Simulation summary

* monoclinic ordered PbS0.5Se0.5 [C2/m, no. 12], +3% (001) biaxial strain, out-of-plane dimension fixed: DFT (PBEsol) calculated band gap 0.26 eV; vs measured: unstrained PbS0.5Se0.5 (alloy, Fm-3m): band gap 0.33 eV (300 K)
* trigonal AgCl6Cs2Ga [P-3m1, no. 164], [0001] axis strained by +2.4%, remaining dimensions unchanged: PBE+D3(BJ) calculated band gap 2.46 eV